Simulation summary

Task: estimate the MACE-MPA-0 (machine-learned potential) result for V3Fe (space group Pm-3n).
Answer: average volume per atom 12 Å3/atom

Task: estimate the r2SCAN+rVV10 result for ZnHg3S2Te2 (space group #160).
Answer: E_form -0.3 eV per atom

Task: estimate the r2SCAN+D3(BJ) result for La3HF2Cl6 (space group #8).
Answer: E_form -3.0 eV per atom

Q: What does GGA-PBEsol give for TiPt2O6 (space group #162)?
A: The E_form is -1.4 eV per atom.

Q: What does optPBE-vdW give for Y3FeNi2 (space group #123)?
A: The calculated bandgap energy is 0.0 eV.

Task: estimate the HSE06 result for NaAgZnSnS4 (space group #82).
Answer: calculated bandgap energy 2.0 eV

Task: estimate the r2SCAN+rVV10 result for VMoSe4 (space group #187).
Answer: density 6.217 g/cc, mean NN distance 2.509 angstrom, unit cell dimension a 3.318 angstrom, c 12.96 angstrom and ⟨dNN⟩ (V site, 6-fold coordination) 2.487 angstrom

Q: What does GGA-PBEsol give for Cu2HgPbSe4 (space group #121)?
A: The electronic density of states near the Fermi level (within about 0.2 eV) is 0.295 states/eV per atom.

Task: estimate the GGA-PBEsol result for TaNb (space group #65).
Answer: unit cell dimension a 3.272 angstrom, lattice parameter b 4.648 angstrom, c 4.632 angstrom, density 12.91 g/cc and mean NN distance 2.835 angstrom

Task: estimate the MACE-MPA-0 (machine-learned potential) result for Y2SiSe (space group I41/amd).
Answer: bulk modulus B 67 GPa

Task: estimate the GGA-PBEsol result for RbLi2InBr5Cl (space group #1).
Answer: static dielectric constant κ 7

Q: What does r2SCAN+D3(BJ) give for Mg2HgZnTe4 (space group #25) (+0.8% biaxial strain in the (100) plane)?
A: The average volume per atom is 33 Å3/atom.

Q: What does GGA-PBEsol give for Li2BaTe2 (space group #139)?
A: The Debye temperature (elastic) is 212.6 K.

Task: estimate the HSE12s result for V2Co3Al (space group #123) (remark: doubtful).
Answer: average volume per atom 13 Å3/atom

Task: estimate the r2SCAN+SOC result for Ga2PN (space group #123) (remark: doubtful: the cell and its end members may not have kept one structure).
Answer: mixing enthalpy with respect to Fm-3m GaN and Fm-3m GaP 435.9 meV/atom

Q: What does rVV10 give for As4SOSe4 (space group #8) (remark: doubtful: the cell and its end members may not have kept one structure)?
A: The mixing enthalpy with respect to C2/m As2SSe2 and C2/m As2OSe2 is 21.77 meV/atom.

Task: estimate the PET-MAD-S 1.6 (machine-learned potential) result for TiMoCu (space group #129) (-1.5% biaxial strain in the (100) plane).
Answer: average volume per atom 14 Å3/atom

Task: estimate the HSE06 result for VO2(R) (on the lattice of CrO2).
Answer: net magnetic moment μ 0.3 μB/atom

Q: What does HSEsol give for dolomite-type CdMgC2O6 (space group #148)?
A: The average volume per atom is 10 Å3/atom.
As measured, it has a volume of 10.30 Å³/atom (diffraction).

Q: What does HSE06 give for RuIn2 (space group #70)?
A: The electronic density of states near the Fermi level (within about 0.2 eV) is 0.086 states/eV per atom.

Task: estimate the r²SCAN result for Nb2InC (space group #166).
Answer: electron-phonon resistivity at 300 K 26 μΩ-cm

Q: What does r2SCAN+D3(BJ) give for Hf2Ti2SSe7 (space group P3m1) (+2% biaxial strain in the (0001) plane)?
A: The unit cell dimension a is 3.712 angstrom, the c is 24.02 angstrom, the density is 6.012 g/cc, the mean NN distance is 2.605 angstrom, the smallest first-neighbour distance of sulfur is 2.546 angstrom and the longest S bond length in the first coordination shell is 2.546 angstrom.

Task: estimate the r²SCAN result for RbNaCdS2 (space group #119).
Answer: unit cell dimension a 4.367 angstrom, c 13.94 angstrom, density 3.560 g/cc and mean NN distance 2.847 angstrom

Task: estimate the DD-r2SCANH result for NaAl2S3I (space group #8) (-2.25% biaxial strain in the (001) plane, other dimensions held).
Answer: calculated bandgap energy 4.5 eV